Calculated properties

LDA predicts that HfRh2Zn [P4/mmm] has a volume of 14.4 Å³/atom.
PBEsol predicts that TiPb2O6 [P-31m] has a volume of 12.3 Å³/atom.
r2SCAN+SOC predicts that Sr2PtRh3 [R-3m] has a volume of 19.1 Å³/atom.
MACE-MPA-0 (machine-learned potential) predicts that CoAg7 [Fmmm] has a volume of 17.2 Å³/atom.
MACE-MPA-0 (machine-learned potential) predicts that MnFeCoSi [F-43m] has a volume of 10.9 Å³/atom.
rVV10 predicts that TaGaSeCl4 [C2] (-1% uniaxial strain along [100]) has a volume of 26.7 Å³/atom.
OFR2 predicts that Sr2AlNbO6 [Fm-3m] has a volume of 11.7 Å³/atom.
r2SCAN gives K2NaIrH6 [Fm-3m] (+1.6% biaxial strain in the (110) plane) a volume of 13.2 Å³/atom.
HSEsol predicts that Li2Sn2BrCl5 [P1] has a volume of 25.1 Å³/atom.
EAM (force field) predicts that Co3Pt6NiPd2 [P-1] has a volume of 13.6 Å³/atom.
Measurements on HgS (F-43m) find a volume of 25.05 Å³/atom (diffraction). r2SCAN gives wurtzite mercury sulfide a volume of 26.1 Å³/atom.
When unstrained MgGeO3 (R-3) is measured, the volume is 9.67 Å³/atom (diffraction). WC gives ilmenite-type MgGeO3 [R-3] (-1% uniaxial strain along [0001]) a volume of 10.0 Å³/atom.